compound; symmetry; case; theory; theoretical largest gap near EF [eV]; theoretical energy gap between occupied and unoccupied states [eV]; measured
2H-SnS2; P-3m1; Ni substituting for Sn, 1 in 9; DD-r2SCANH; 1.875; 1.875; undoped SnS2 (2H polytype, hexagonal layered, P-3m1): band gap 2.48 eV (single crystal, 0 K, FTIR optical absorption)